{"compound": "Au5Pd4", "system": "(100)-oriented film, around 8 Å thick, {110} surface in the parent cubic setting", "method": "HSE06", "density of states within about 0.2 eV of the Fermi level [states/eV per atom]": 0.389}
{"compound": "AgIn5", "space_group": "P4/mmm", "system": "Cd substituting for In (site 3 of 3), 1 in 20", "method": "r²SCAN", "lattice constant a [Å]": 3.268, "lattice constant c [Å]": 13.58, "mean distance from the doped site to its 12 nearest neighbours [Å]": 3.172, "change in volume per atom [%]": -0.665}
{"compound": "Cu4AlGa2BS8", "space_group": "C2", "method": "r²SCAN", "formation energy [eV per atom]": -0.70}
{"compound": "InScYN3", "space_group": "#59", "method": "PBEsol", "electron effective mass [electron masses]": 0.38}
{"compound": "V2Nb2SrO11", "space_group": "#8", "system": "substitutional hafnium impurity at the vanadium site (Hf_{V}) (site 1 of 2), substitution level 1/4", "measured": "undoped V2Nb2SrO11 (Cm): band gap = 2.01 eV (powder, UV-vis diffuse reflectance)", "method": "DD-PBE0", "calculated widest gap near the Fermi level [eV]": 2.998, "calculated gap between filled and empty levels [eV]": 2.998, "net spin moment of the cell [μB]": 1, "largest spin moment on one atom [μB]": 0.813}
{"compound": "InIr4Sc5", "space_group": "#123", "method": "vdW-DF-cx", "remark": "doubtful: it includes the strain energy of another functional's geometry", "formation energy [eV per atom]": -0.96}
{"compound": "A15 PtNb3", "space_group": "#223", "system": "substitutional ruthenium impurity at the platinum site (Ru_{Pt}), doped with 25% ruthenium", "method": "HSE06", "density of states within about 0.4 eV of the Fermi level [states/eV per atom]": 0.719}
{"compound": "ScTe4(101) surface", "space_group": "#124", "system": "9.7 Å slab", "method": "r²SCAN", "surface energy [J/m²]": 0.22}
{"compound": "Ni2Ru3Rh", "space_group": "#6", "method": "r²SCAN", "remark": "doubtful: a missing or small moment may come from starting with too little spin, or none", "lattice constant a [Å]": 2.669, "lattice constant b [Å]": 4.161, "lattice constant c [Å]": 6.977, "density [g/cm³]": 11.43, "mean distance to the nearest neighbour [Å]": 2.572, "mean distance from Ru to its 12 nearest neighbours [Å]": 2.618}
{"compound": "Sr2AgAl", "space_group": "P21/m", "system": "(010) surface, 9.3 Å film", "method": "r2SCAN+D3(BJ)-ATM", "surface energy [J/m²]": 0.74}
{"compound": "BaMnO3", "space_group": "R3m", "system": "S substituting for O (site 3 of 3), 1 in 18", "method": "r²SCAN", "net spin moment of the cell [μB]": 6, "largest spin moment on one atom [μB]": 2.629}
{"compound": "Rh4ZrSc5(110) surface", "space_group": "#123", "system": "9.0 Å slab", "method": "LDA", "remark": "doubtful", "density of states within about 0.2 eV of the Fermi level [states/eV per atom]": 0.788}
{"compound": "Mg4IrRhSn2", "space_group": "P-6m2", "system": "neutral Rh-on-Mg antisite (next to 1 Ir, 4 Mg, 3 Rh and 3 Sn), 32-atom cell, from the pure elements", "method": "HSE06", "remark": "doubtful: it includes the strain energy of another functional's geometry", "formation energy [eV]": 0.18}
{"compound": "Ag2GeTe3", "space_group": "#9", "measured": "Ag2GeTe3 (phase not stated): band gap = 0.25 eV (existence of the compound disputed)", "method": "HSEsol+SOC", "calculated band gap [eV]": 0.15}
{"compound": "Ir4Mo11La", "space_group": "#71", "system": "closely spaced dopants", "method": "optB88-vdW", "remark": "doubtful: it includes the strain energy of another functional's geometry", "interaction energy of the pair (negative for attraction) [eV]": -0.713}
{"compound": "AlTi2BaO6", "space_group": "#8", "method": "r²SCAN", "largest spin moment on one atom [μB]": 0.643}
{"compound": "Ba2Sr2HfTiS8", "space_group": "Amm2", "method": "HSE06", "mean distance from Hf to its 6 nearest neighbours [Å]": 2.481}
{"compound": "SrV2O6", "space_group": "C2/c", "system": "(001) surface, 5.6 Å film", "method": "HSE06", "ionization energy [eV]": 9.21}
{"compound": "MoPd2Au2", "space_group": "P-3m1", "system": "neutral Mo vacancy, 35-atom cell", "method": "TM", "density of states within about 0.4 eV of the Fermi level [states/eV per atom]": 0.592}
{"compound": "NiCoFe3(110) surface", "space_group": "#99", "system": "5.2 Å slab", "method": "PBEsol", "mean distance to the nearest neighbour [Å]": 2.405, "distance between the film's outermost nuclei [Å]": 3.877, "shortest distance between two atoms [Å]": 2.365}
{"compound": "Ca2MgO3", "space_group": "P-3m1", "system": "(11-20) surface, 6.5 Å film", "method": "sX-LDA", "remark": "doubtful: it includes the strain energy of another functional's geometry", "surface energy [J/m²]": 1.68}
{"compound": "IrRu(10-10) surface", "space_group": "#164", "system": "7.0 Å slab", "method": "r²SCAN", "mean distance to the nearest neighbour [Å]": 2.602, "distance between the film's outermost nuclei [Å]": 5.247, "shortest distance between two atoms [Å]": 2.570}
{"compound": "Tl3CdBi", "space_group": "P21/m", "method": "HSE06", "calculated band gap [eV]": 0.00}
{"compound": "VSb2Se4", "space_group": "C2/m", "method": "r2SCAN+rVV10", "calculated widest gap near the Fermi level [eV]": 0.373, "calculated gap between filled and empty levels [eV]": 0.373}
{"compound": "Al5N4As", "space_group": "#8", "system": "substitutional oxygen impurity at the nitrogen site (O_{N}) (site 1 of 2), substitution level 1/12", "method": "HSE06", "density of states within about 0.4 eV of the Fermi level [states/eV per atom]": 0.047}
{"compound": "CdZn7S7Se", "space_group": "P3m1", "system": "neutral O interstitial, 48-atom cell", "method": "r2SCAN+D3(BJ)", "calculated widest gap near the Fermi level [eV]": 1.220, "calculated gap between filled and empty levels [eV]": 1.220}
{"compound": "Ti4Nb3Pt2", "space_group": "P-3m1", "method": "PBEsol", "elastic constant C33 [GPa]": 285.6, "elastic constant C44 [GPa]": 97.84, "Poisson's ratio (Hill average)": 0.298, "longitudinal speed of sound in a polycrystal [km/s]": 5.498, "transverse speed of sound in a polycrystal [km/s]": 2.950, "elastic Debye temperature [K]": 390.7}
{"compound": "AlCuCoTa(110) surface", "space_group": "#216", "system": "8.4 Å slab", "method": "MACE-MPA-0 (machine-learned potential)", "surface energy [J/m²]": 1.88}
{"compound": "RuZr2Ge2", "space_group": "#127", "method": "HSE06", "density of states within about 0.2 eV of the Fermi level [states/eV per atom]": 0.248}
{"compound": "CoFeTa4(100) surface", "space_group": "#97", "system": "6.0 Å slab", "method": "HISS", "work function [eV]": 3.32}
{"compound": "Al2Ru3TaTi4(110) surface", "space_group": "#99", "system": "4.3 Å slab", "method": "PBEsol", "surface energy [J/m²]": 2.17}
{"compound": "GaNbHf2(110) surface", "space_group": "#123", "system": "4.9 Å slab", "method": "r²SCAN", "density of states within about 0.2 eV of the Fermi level [states/eV per atom]": 1.120}